Within PBEsol, TiSnS4 [Pc] ((001) in-plane biaxial strain of +2.4%, no out-of-plane cell relaxation) (remark: doubtful) is found to have a longest Ti bond length in the first coordination shell of 2.931 Å. YAgSTe [Pmm2] was studied in PBE0@PBE, where its calculated minimum direct band gap equals 2.027 eV. WMoC2 [P63/mmc] (+0.75% biaxial strain in the (0001) plane) was studied in PBEsol, where its density of states N(E) averaged over approximately EF ± 0.2 eV equals 0.295 states/eV per atom, its ΔE vs. the undeformed cell equals 2.856 meV per atom and its ⟨σ∥⟩ (tension positive) equals 5.806 GPa. HfNb5N6 [P-6m2] (using the HfZr5N6 cell parameters) was studied in optB88-vdW, where its calculated VBM–CBM gap equals 0.00 eV. Within PBE, Mg3ZnO4 [Pm-3m] (+1.2% uniaxial strain along [111]) is found to have a calculated VBM–CBM gap of 2.29 eV. Within r2SCAN, L12 Pd3Fe [Pm-3m] (remark: doubtful) is found to have an average band velocity magnitude at EF of 3.768 10⁵ m/s. Within SevenNet-l3i5+D3(BJ) (machine-learned potential), In7NP3As3 [Imm2] is found to have a Voigt–Reuss–Hill shear modulus of 27.74 GPa and a Young's modulus E in the Hill approximation of 72.97 GPa. Ge2CO2 [I-4m2] was studied in MACE-MPA-0+D3(BJ) (machine-learned potential), where its K0 equals 99 GPa. Within PBEsol, a 2D sheet of TlGaSeTe (remark: doubtful) is found to have an ionization potential (IP) of 5.17 eV. fluorite SrCl2 [Fm-3m] (on the lattice of BaCl2) was studied in PBE, where its calculated minimum direct band gap equals 4.969 eV. When unstrained SrCl2 (Fm-3m) is measured, the band gap is 7.5 eV. Within rev-vdW-DF2, TiSi5C5Sn [P3m1] is found to have a calculated density of 4.099 g/cm^3, an avg. NN distance rNN of 1.984 Å, an a of 3.096 Å, a lattice constant c of 17.91 Å and a d_avg (Ti site to first-shell neighbours) of 2.683 Å. Ti4PdPt3Sn4 [P-43m] (sheared by +6.75% between the [110] and [001] axes) was studied in BLYP, where its hole effective mass (harmonic mean over directions) equals 0.803 m0. Within PET-OMat-S+D3(BJ) (machine-learned potential), ordered W0.5Mo0.5STe [P3m1] is found to have a lowest ω_opt(Γ) (< 0 if imaginary) of 30.93 cm⁻¹. Within PBEsol, CaIr2As2 [I4/mmm] (using the CaCo2As2 cell parameters) is found to have a density of states N(E) averaged over approximately EF ± 0.2 eV of 0.391 states/eV per atom. TaNbBi2 [Imm2] was studied in PBEsol, where its volume equals 22.4 A^3/atom. ordered Sn0.1Si0.4Ge0.5 [R3m] (biaxially strained by -2% in the (11-20) plane) was studied in GFN1-xTB (tight binding) (remark: doubtful: the k-mesh, or the interpolation on it, may be too coarse), where its density of states N(E) averaged over approximately EF ± 0.2 eV equals 0.070 states/eV per atom. Cu3Au-type TiPt3 (biaxially strained by +2.4% in the (001) plane) was studied in PBEsol, where its volume equals 15.1 A^3/atom. Measurements on unstrained TiPt3 (Pm-3m) find a volume of 14.80 Å³/atom (diffraction). Within PBE, AuAgSc2 [Fm-3m] is found to have an elastic tensor component C44 of 46.12 GPa, a Hill-averaged Poisson ratio of 0.341, a polycrystalline P-wave velocity of 4.093 km s⁻¹, a shear sound speed (polycrystalline) of 2.008 km s⁻¹ and a Debye temperature (elastic) of 247.6 K. tetragonal silver(I) iodide [P4/nmm] (biaxially strained by -1.5% in the (001) plane) was studied in PBE+D3(BJ), where its ΔE vs. the undeformed cell equals 1.067 meV per atom and its ⟨σ∥⟩ (tension positive) equals -0.364 GPa. Within revPBE, 4H-silicon carbide is found to have a calculated VBM–CBM gap of 2.24 eV. As measured, it has a band gap of 3.2 eV (4H, 300 K). Within r2SCAN, a 2D sheet of GeBiScTe4 is found to have a calculated minimum direct band gap of 1.045 eV. Within AM05, LiNiP2O7 [C2] (biaxially strained by +1.6% in the (100) plane) is found to have a density of states N(E) averaged over approximately EF ± 0.4 eV of 0.369 states/eV per atom, a spin polarisation near the Fermi level of -1.48 % and a highest spin magnetic moment among all atomic sites of 0.858 Bohr magnetons. Within PET-OMAD-S (machine-learned potential), Sc5InN6 [C2/m] is found to have a lowest ω_opt(Γ) (< 0 if imaginary) of 126.2 cm⁻¹. InAlO3 [P63/mmc] (uniaxial strain ε = +1% along [0001]) was studied in PBEsol, where its ΔE vs. the undeformed cell equals 0.716 meV per atom and its uniaxial stress (tension positive) equals 2.328 GPa. Within AM05, AlNbO4 [P-4m2] (remark: doubtful) is found to have a hole effective mass (harmonic mean over directions) of 1.042 m0. Sc2In [P63/mmc] (-1.2% biaxial strain in the (10-10) plane) was studied in r2SCAN, where its volume equals 22.8 A^3/atom. ordered W0.5Mo0.5S1.5Se0.5 [Cm] ((100) in-plane biaxial strain of +1.5%, no out-of-plane cell relaxation) was studied in GFN1-xTB (tight binding) (remark: doubtful: it relaxed to a cell whose proportions differ from the given one's by over 8%), where its electron effective mass equals 0.74 m0. Ge6SiO8 [P63mc] was studied in SevenNet-l3i5 (machine-learned potential) (remark: without LO-TO splitting), where its highest Γ-point phonon frequency equals 811 cm⁻¹. NbWMo2 [Fm-3m] was studied in PBEsol, where its lowest ω_opt(Γ) (< 0 if imaginary) equals 188.3 cm⁻¹. TaNbRu5Pt [Pmm2] (biaxially strained by -1% in the (001) plane) was studied in PBE, where its density of states N(E) averaged over approximately EF ± 0.2 eV equals 0.979 states/eV per atom, its ΔE vs. the undeformed cell equals 4.255 meV per atom and its ⟨σ∥⟩ (tension positive) equals -4.346 GPa. Within r2SCAN, PbFCl-type CaFCl is found to have an electron effective mass of 0.64 m0. Within PBEsol, ordered Ba0.5Sr0.5ZrO3 [Amm2] (biaxially strained by +2.4% in the (001) plane) (remark: doubtful) is found to have an electron effective mass of 0.51 m0.